otavite (CdCO3) (R-3c), at 1.5 GPa; PBEsol (remark: without LO-TO splitting); highest zone-center phonon frequency 1399 cm-1; vs experimental value: CdCO3 (R-3c) at ambient pressure: highest zone-centre phonon = 1393 cm⁻¹ (powder, Raman at ambient conditions)
FeSi-type AlPd; HSE06; density of states within about 0.2 eV of the Fermi level 0.209 states/eV per atom